With r2SCAN0, we obtain for CeCoIn5 (P4/mmm) a net magnetic moment of 0.15 μB per atom. When CsTmCdTe3 (Cmcm) is measured, the band gap is 2.01 eV (orthorhombic). With G₀W₀@PBE, we obtain for CsTmCdTe3 (Cmcm) (on the r2SCAN+rVV10 structure) (remark: 4f levels left out) a calculated least direct gap of 2.69 eV. Measurements on CoCl2 (R-3m) find an optical gap of 3.35 eV (single crystal, charge-transfer absorption edge). Calculations on CdCl2-type cobaltous chloride with rVV10 yield a calculated band gap of 0.53 eV. Experimentally, CoGa2O4 (spinel, Fd-3m) has a band gap of 3.55 eV. With r2SCANh, we obtain for inverse spinel cobalt gallate (Imma) a calculated band gap of 2.11 eV. In the lab, MnCO3 (R-3c) shows a bulk modulus of 107 GPa (calcite structure, powder, 300 K, high-pressure energy-dispersive XRD). Calculations on rhodochrosite (MnCO3) (R-3c) with BEEF-vdW yield a bulk modulus of 90 GPa. Calculations on Sc5Ge3 (P63/mcm) with rVV10 yield a volume of 20.4 Å³ per atom. Measurements on TlBr (Pm-3m) find a = 3.97 Å (CsCl type, 298 K). With vdW-DF3-opt2, we obtain for CsCl-type thallium monobromide a lattice constant a of 3.957 Å. In experiments on TiCo (Pm-3m), the formation enthalpy is -82.6 kJ/mol (298 K, direct synthesis calorimetry). With GGA-PBE, we obtain for CsCl-type TiCo a formation energy of -0.40 eV per atom.